Computed values

We ran Boltzmann equation in r2SCAN on chalcopyrite-type ZnGeP2 and found that its ratio of coherence conductivity κc to total lattice thermal conductivity κL at 300 K (BTE with the r2SCAN functional) is 0.50 %, its anisotropy factor κ_lat(max)/κ_lat(min) at T = 300 K from the BTE with the r2SCAN meta-GGA is 1.00, its lattice contribution to the thermal conductivity along the least conducting axis at 300 K, calculated by solving the BTE with the r²SCAN functional is 41.52 W m⁻¹ K⁻¹, its average phonon broadening relative to mode frequency at 300 K from the BTE with the r2SCAN functional is 0.71 % and its κl,avg at T = 300 K (r²SCAN) is 41.6 W m⁻¹ K⁻¹. Experiment gives it a thermal conductivity of 0.35 W/(cm K) (chalcopyrite, single crystal). When Al2MgGeN4 (No. 121) is calculated with G0W0@r2SCAN, with spin-orbit coupling where it matters, at 300 K, the DOS mass of holes mdh from G0W0 quasiparticle bands is 4.66 m_e. We ran r2SCAN+rVV10 on the (0001) surface of InAlS2 (P3m1) and found that its specific surface energy is 0.08 J/m^2. When the AlHo3S6(0 2 1) surface (No. 36) is calculated with r2SCAN+rVV10, the specific surface energy is 0.83 J/m^2. We ran r2SCAN on Fe13Ga3 (Amm2) and found that its bulk elastic modulus is 152 GPa. We ran r2SCAN on CaAg2In (Fm-3m) and found that its ΔHf is -0.32 eV/atom. We ran r2SCAN on Mg2CdZn2Te5 (I-4m2) and found that its high-frequency dielectric constant ε∞ is 6.47. We ran r2SCAN on GaTi8N4 (I4/m) and found that its calculated energy band gap is 0.00 eV. We ran r2SCAN on the Au2La5(1 1 -3) surface (No. 15) (remark: perhaps lowered by a distortion) and found that its specific surface energy is 0.85 J/m^2. When AlAsO3 (R-3) is calculated with r2SCAN+rVV10, without spin-orbit coupling, averaged at 300 K, over all directions, the ⟨mh*⟩ is 1.24 m_e. When ZnTi3B4 (No. 187) is calculated with r2SCAN, the transport spin polarization (negative if minority spins dominate) is 0.00 %, the lowest plasma frequency ωp along any direction is 1.69 eV, the intraband plasma frequency maximised over crystal directions is 4.66 eV, the bulk resistivity times mean free path, ρ0λ is 16.0 10⁻¹⁶ Ω m², the minimum ρλ over the transport axes is 11.5 10⁻¹⁶ Ω m² and the resistivity times electron mean free path along the axis where the product is largest is 80.9 10⁻¹⁶ Ω m². When BeZnSe2 (No. 122) is calculated with r2SCAN+rVV10, the ΔHf is -0.88 eV/atom. We ran r2SCAN+U on Cu2Nb2O7 (C2/c) and found that its ρ_calc is 4.69 g/cm3 and its energy above the convex hull of competing phases is 85 meV/atom. We ran r2SCAN on Ga3Pd2Sm (No. 191) and found that its r2SCAN pairing gap variation over the Fermi surface, with spin-orbit correction if any is 105 %, its clean-limit London penetration depth (r2SCAN, with any spin-orbit correction) is 44 nm, its clean-limit coherence length (r2SCAN, with any SOC correction) is 537 nm, its twice the first moment of the Eliashberg function α²F(ω) is 92.2 meV² and its logarithmic average phonon frequency ω_log in r2SCAN, including any spin-orbit correction is 11.3 meV. When UCrO4 (No. 60) (temperature: 300, mass of: Cr, mass: 238.0) is calculated with Boltzmann equation in r2SCAN+U, with Cr's mass set to 238 (remark: without scattering by spins), the κl,avg (300 K, BTE, r2SCAN+U, mass of one element modified) is 11.50 W m⁻¹ K⁻¹, the κL along the highest-κL direction with one element's mass modified (BTE, r²SCAN+U, 300 K) is 13.44 W m⁻¹ K⁻¹, the smallest principal value of the lattice thermal conductivity tensor at 300 K from the Boltzmann transport equation with r²SCAN+U and a modified mass for one element is 9.47 W m⁻¹ K⁻¹, the ratio of highest to lowest directional lattice thermal conductivity at 300 K from the Boltzmann transport equation with r2SCAN+U and a modified atomic mass for one element is 1.42, the average κL without isotope scattering at 300 K (r2SCAN+U BTE, one element's mass changed) is 11.62 W m⁻¹ K⁻¹ and the a-axis lattice thermal conductivity at 300 K (BTE, r2SCAN+U, atomic mass of one element modified) is 11.59 W m⁻¹ K⁻¹. We ran HSE06 on HgMg3Te4 (No. 215) and found that its calculated energy band gap is 1.99 eV. We ran r2SCAN on CsMnC3N3 (No. 225) and found that its max. atomic moment is 1.36 Bohr magnetons, its magnetisation μ0M is 0.09 T, its modulus of the electron spin polarization P(EF) is 100 % and its E(lowest non-FM order) − E(FM) is 16 meV per magnetic atom. We ran r2SCAN on the (110) surface of SrHg2In2 (I4/mmm) and found that its specific surface energy is 0.60 J/m^2. When Rb2Te2 (No. 55) is calculated with HSEsol, the volume is 38.3 A^3/atom. When Mn5O8 (C2/m) (temperature: 300) is calculated with Boltzmann equation in PET-OMat, on a structure that the potential relaxed and DFT didn't, the mean LTC at 300 K (phonon Boltzmann equation, machine-learned force field) is 8.55 W m⁻¹ K⁻¹, the MLIP-BTE lattice thermal conductivity κL in the best-conducting direction at 300 K is 9.99 W m⁻¹ K⁻¹, the κL along the lowest-κ direction at 300 K (MLIP, BTE) is 5.83 W m⁻¹ K⁻¹, the max/min LTC anisotropy at 300 K (MLIP-BTE) is 1.71, the mean lattice contribution to the thermal conductivity at 300 K with all elements monoisotopic (Boltzmann equation, machine-learnt potential) is 8.56 W m⁻¹ K⁻¹ and the MLIP-predicted mean relative line width of the phonon modes at 300 K from the Peierls-Boltzmann equation is 1.36 %. When Ga4Se3S (P63mc) is calculated with MPB, on r2SCAN+rVV10 with the gap of HSE06, the smallest centre-to-centre separation of a waveguide pair at λ = 1550 nm is 1468 nm. When Ge2SiS6 (No. 72) is calculated with r2SCANh, the high-frequency dielectric constant ε∞ is 5.04, the lowest zone-center optical phonon frequency is -29 1/cm and the maximum phonon frequency ω_max at Γ (with NAC) is 623 1/cm. When Ag3Te2 (P-421m) is calculated with r2SCAN+rVV10, the volume is 25.5 A^3/atom. We ran Meep, on r2SCAN+rVV10 with the gap of HSE06 on Sr3As4 (No. 43) and found that its polarization extinction ratio (PER) of the wire grid at 365 nm is 20.1 dB and its WGP transmittance at 365 nm is 69 %. When monoclinic As2Se3 (P21/c) is calculated with r2SCAN+rVV10, the bulk elastic modulus is 21 GPa. Experiment gives As2Se3 (amorphous) a bulk modulus of 14 GPa. When InNiY (No. 189) is calculated with r2SCAN+rVV10, the shear modulus is 34 GPa and the E is 91 GPa. When SnInSb (No. 62) is calculated with r2SCAN+rVV10, the magnetic moment per atom is 0.00 μB per atom. When WMg3O6 (No. 148) is calculated with r2SCAN+rVV10, the ΔHf is -2.81 eV/atom. We ran PBEsol on Be2MgTe3 (No. 44) and found that its calculated direct band gap is 1.97 eV. When ZrGeTe4 (Cmc21) is calculated with rev-vdW-DF2, the volume is 29.6 A^3/atom. As measured, it has a volume of 29.04 Å³/atom (150 K, diffraction). We ran HSE06 on TlCsSiSe3 (No. 12) and found that its calculated direct band gap is 3.07 eV. When Ga3CoZr4 (No. 25) is calculated with r2SCAN, the calculated energy band gap is 0.00 eV.